Calculated properties

When monoclinic Ba5SiO4Cl6 (space group C2/c, no. 15) is calculated with HSE06, the calculated least direct gap is 6.22 eV.

When a (102)-oriented orthorhombic CaMgSi surface (space group Pnma, no. 62) is calculated with r2SCAN, the surface energy is 0.97 J/m².

We ran r2SCAN+U on orthorhombic HoVO3 (space group Pnma, no. 62) and found that its volume is 11.1 Å³ per atom. As measured, it has a volume of 11.35 Å³/atom (diffraction).

When Ca3Si4 (space group P63/m) is calculated with r2SCAN, the net magnetic moment is 0.00 μB per atom.

When Al4SiC4 (space group Pnma) (gap: HSE06, wavelength: 589, thickness: 500) is calculated with an independent-particle absorption spectrum (r2SCAN, shifted to HSE06's gap), the calculated height of the onset of absorption above the band gap is 1.45 eV, the refractive index at 589 nm is 2.71 and the birefringence at 589 nm is 0.209.

When orthorhombic BaCaSn (space group Pnma, no. 62) is calculated with G0W0 from r2SCAN (with r2SCAN's spin-orbit coupling added), the calculated least direct gap by G0W0 with spin-orbit coupling is 0.75 eV and the calculated excess of the least direct gap over the band gap by G0W0 with spin-orbit coupling is 0.06 eV.

When a (01-18)-oriented rhombohedral TlCrS2 surface (space group R3m, no. 160) is calculated with r2SCAN, the surface energy is 0.39 J/m².

When cubic La2Pt2O7 (space group Fd-3m, no. 227) is calculated with HSE06, the calculated least direct gap is 2.92 eV.

We ran r2SCAN on tetragonal Ti2Mn4Al3 (space group I4/mmm, no. 139) and found that its magnetisation μ0M in r2SCAN is 0.00 T.

We ran a learned potential, Reuss's bound at 300 K, on a structure that the potential relaxed and DFT didn't on orthorhombic TaPt3 (space group Pmmn, no. 59) and found that its Reuss bulk modulus at 300 K by a learned potential is 280.4 GPa.

We ran r2SCAN on tetragonal FeNiPt2 (space group P4/mmm, no. 123) and found that its formation energy is -0.30 eV per atom.

When a (0001)-oriented rhombohedral MgPtO3 surface (space group R3c, no. 161) is calculated with r2SCAN (remark: may be polar), the surface energy is 2.07 J/m².

We ran r2SCAN on rhombohedral Ca3N2 (space group R-3c, no. 167) and found that its bulk modulus is 77 GPa.

We ran r2SCAN on tetragonal Mn3Ga2Al2 (space group I4/mmm, no. 139) and found that its density is 5.95 g/cm³, its energy above competing phases is 65 meV/atom, its cohesive energy is 3.42 eV/atom and its states at Fermi level is 0.34 per eV per atom.

We ran r2SCAN on hexagonal ZrFe3Ge2 (space group P63/mmc, no. 194) and found that its lead of parallel spins with both orders on one structure is -51.4 meV per magnetic atom, its change of the lead of parallel spins for each 1% more volume is -0.16 meV per magnetic atom, its size of the moments with parallel spins over that in the opposed order is 1.00 and its excess volume of parallel spins over the opposed order is -0.07 %.

We ran r2SCAN on a (103)-oriented tetragonal MgBeTe2 surface (space group I-42d, no. 122) and found that its surface energy is 0.49 J/m².

When a (112)-oriented tetragonal BaMoO4 surface is calculated with r2SCAN, the surface energy is 0.51 J/m².

When Mn2CuB2 (space group P4/mbm) is calculated with r2SCAN, the net magnetic moment is 1.12 μB per atom.

We ran HSEsol on rhombohedral SrPb2SnTe4 (space group R-3m, no. 166) and found that its volume is 33.6 Å³ per atom.

When orthorhombic RbZnSn3 (space group Cmcm, no. 63) is calculated with r2SCAN, the bulk modulus is 38 GPa.

When Y2Co7B3 (space group P6/mmm) is calculated with r2SCAN, the volume is 11.5 Å³ per atom.

When monoclinic Hg2Cd2ZnTe5 (space group C2, no. 5) is calculated with r2SCAN+rVV10, the bulk modulus is 45 GPa.

We ran r2SCAN+rVV10 on tetragonal LiAgGa2Se4 (space group I-4, no. 82) and found that its shear modulus is 18 GPa and its Young's modulus is 49 GPa.

When monoclinic Ag2Ga2Te3Se (space group C2, no. 5) is calculated with TASK, the calculated excess of the least direct gap over the band gap in TASK is 0.00 eV.

We ran r2SCAN+DMFT at 600 K with a fixed double counting, paramagnetic on orthorhombic TiNb2C3 (space group Immm, no. 71) and found that its paramagnet's gap by DMFT is 0.0 eV, its mass enhancement by DMFT is 1.06, its largest instantaneous local moment along one axis by DMFT is 1.63 μB and its paramagnet's largest lasting local moment along one axis by DMFT is 0.06 μB.

We ran r2SCAN on orthorhombic CaNiIn2 (space group Cmcm, no. 63) and found that its density is 6.40 g/cm³, its energy above competing phases is 3 meV/atom, its cohesive energy is 3.32 eV/atom and its states at Fermi level is 0.46 per eV per atom.

When a (102)-oriented tetragonal AgCd2InSe4 surface (space group I-42m, no. 121) is calculated with r2SCAN+rVV10, the ionization potential is 5.79 eV.

We ran r2SCAN on Fe6Ga5 (space group C2/m) and found that its net magnetic moment is 1.35 μB per atom.

We ran r2SCAN on trigonal CaIn2C2 (space group P-3m1, no. 164) and found that its formation energy is 0.42 eV per atom.

We ran HSE06 on CuInTeS (space group I212121) and found that its calculated least direct gap is 0.81 eV and its calculated band gap with spin-orbit coupling is 0.68 eV.

When the (11-20) surface of K2LiAlH6 (space group R-3m) is calculated with r2SCAN, the surface energy is 0.42 J/m².

When tetragonal NaYMo2O8 (space group I-4, no. 82) is calculated with r2SCAN, the volume is 12.6 Å³ per atom.